Calculated properties

Within GW (G0W0@PBE), lonsdaleite (C) (+1.6% biaxial strain in the (0001) plane, other dimensions held) is found to have a theoretical energy gap of 4.67 eV. Measurements on unstrained C (diamond, Fd-3m) find a band gap of 5.45 eV (298 K).
Within WC, a 2D slab of WMo3SSe7 is found to have a hole effective mass (harmonic mean over directions) of 0.547 m0.
KAgTe (P4/nmm) (+0.5% uniaxial strain along [100]) was studied in HSE03, where its theoretical energy gap equals 1.43 eV.
Mg2TbCo9 (P6_3/mmc) was studied in PBE, where its atomic volume equals 13.5 A^3/atom.
Within PBEsol, ScRe6Sn6 (P6/mmm) (remark: doubtful: it includes the strain energy of another functional's geometry) is found to have a heat of formation of 0.24 eV atom⁻¹.
Within revPBE+D3(BJ), AuGaCl4 (C2/m) (at 2 GPa) is found to have a theoretical smallest direct gap of 2.440 eV.
ZrPtSi (Pnma) was studied in PBEsol, where its atomic volume equals 16.1 A^3/atom. Experiment gives ZrPtSi (Pnma) a volume of 16.17 Å³/atom (295 K, diffraction).
alpha-MnTe (P63/mmc) (spins ferromagnetic) was studied in PBEsol, where its net magnetic moment μ equals 1.74 μB/atom.
Within rigid-ion Morse (force field), SnSiO4 (Cc) (+1.2% uniaxial strain along [010]) (remark: doubtful: it relaxed to a cell whose proportions differ from the given one's by over 8%) is found to have an atomic volume of 16.6 A^3/atom.
Within PBEsol, GeSi5N8 (Pm) (+0.75% biaxial strain in the (001) plane) is found to have a theoretical smallest direct gap of 4.070 eV.
A 2D slab of Ga6Te3Se2S (+3% biaxial strain in its plane) was studied in PBE (remark: doubtful), where its valence band maximum below the vacuum level equals 5.59 eV.
Within HSE06@PBE, GeHfO3 (I4/m) is found to have a theoretical smallest direct gap of 3.012 eV.